Simulation summary

Y2Si2O7 in Fd-3m (temperature: 300, mass of: Y, mass: 22.2) was studied in Boltzmann equation in r²SCAN, with Y's mass set to 22.2, where its share of κ_lat due to interband phonon tunnelling at 300 K (r2SCAN, Boltzmann equation, mass substitution on one element) equals 10.57 %, its Γ_4ph/Γ_total of heat-carrying phonons at 300 K (r2SCAN, BTE, mass of one element changed) equals 4.3 %, its phonon mean free path at 50% cumulative lattice thermal conductivity at 300 K (BTE, r2SCAN, one element's mass changed) equals 27.1 nm, its BTE-calculated LTC along the a axis at 300 K using r2SCAN with one element assigned a different mass equals 9.03 W/(m·K), its phonon thermal conductivity along the b axis at T = 300 K from r²SCAN Boltzmann transport calculations with the mass of one atomic species modified equals 9.03 W/(m·K) and its c-axis lattice thermal conductivity at 300 K from the Boltzmann transport equation in r2SCAN with the atomic mass of one element altered equals 9.03 W/(m·K). Within r²SCAN+rVV10, beta-Bi₂O₃ is found to have a pressure derivative of the average refractive index (dn/dP) of 31.19 10⁻³ per GPa, a largest stress-optical coefficient of 9.06 per TPa, a max. AOFM for longitudinal acoustic waves of 38.90 10⁻¹⁵ s³/kg and a maximum Brillouin figure of merit n⁷p²/(ρv) of 861.2 10⁻⁹ m² s/kg. Within r²SCAN+rVV10, 1T-SnSe₂ is found to have a mean atomic volume of 26.3 Å^3/atom. In experiments on it, the volume is 25.73 Å³/atom (diffraction). tetragonal Zn₄SbTe₂I in I-42m (temperature: 300) was studied in Boltzmann equation in PET-MAD, on a structure that the potential relaxed and DFT didn't, where its average phonon thermal conductivity at 300 K from Boltzmann transport with an ML potential equals 2.92 W/(m·K), its maximum directional lattice thermal conductivity κ_lat at T = 300 K (BTE with MLIP force constants) equals 2.96 W/(m·K), its Boltzmann-transport lattice thermal conductivity κ_l along the poorest-conducting direction at 300 K from a machine-learned force field equals 2.82 W/(m·K), its max-to-min anisotropy ratio of the phonon thermal conductivity at 300 K from BTE calculations with a machine-learned force field equals 1.05, its average isotopically pure lattice thermal conductivity at 300 K (BTE, machine-learning potential) equals 2.94 W/(m·K) and its average fractional linewidth Γ/ω at T = 300 K from the phonon BTE with an ML potential equals 2.93 %. NdDyBiO4Cl in P4mm (carriers: electrons, per-atom: 0.05) was studied in r²SCAN, where its r2SCAN-calculated critical temperature for superconductivity at an electron doping level of 0.05 per atom equals 2.7 K, its r2SCAN superconducting transition temperature from anisotropic theory with 0.05 added electrons per atom equals 2.7 K, its λ (r2SCAN, electron doping of 0.05 e/atom) equals 0.56 and its logarithmic average phonon frequency ω_log at a doping of 0.05 electrons per atom in r2SCAN equals 16.2 meV. tetragonal Cu₂ZnO₂ in I4/mmm was studied in r²SCAN, where its theoretical density equals 4.19 g/cm3 and its energy above the convex hull of competing phases equals 160 meV atom⁻¹. Within HSE, ilmenite-type KSbO₃ is found to have a mean atomic volume of 15.4 Å^3/atom. As measured, KSbO3 (R-3) has a volume of 15.11 Å³/atom (diffraction). orthorhombic Ag₂Mg₄ScAlS₈ in Cmmm was studied in r²SCAN, where its incompressibility equals 83 GPa. an orthorhombic In₄AsP₃(0 1 0) slab in Pmn2₁ was studied in r²SCAN+rVV10, where its surface formation energy equals 0.70 J/m2. a monoclinic Rb₃AsTe₃(0 1 0) slab in C2/c was studied in r²SCAN+rVV10, where its surface formation energy equals 0.25 J/m2. Within r²SCAN+rVV10, rhombohedral Mg₄Se₃S in R-3m is found to have a mean atomic volume of 19.6 Å^3/atom. CeHfO4 in I41/a was studied in r²SCAN, where its theoretical density equals 8.50 g/cm3, its energy above the convex hull of competing phases equals 70 meV atom⁻¹ and its atomisation energy per atom equals 7.31 eV atom⁻¹. Within r²SCAN, orthorhombic Li₄B₃C₅ in Pmm2 is found to have an incompressibility of 172 GPa. Within r²SCAN, trigonal Ni₂BeSi₂ in P-3m1 is found to have a shear modulus of 107 GPa and a Young modulus of 270 GPa. Within HSE, monoclinic La₂BiTh₂O₃NTe in Pm is found to have a mean atomic volume of 22.0 Å^3/atom. Within HSE, monoclinic Si₃F₁₀ in P2₁ is found to have a computed energy band gap of 3.99 eV.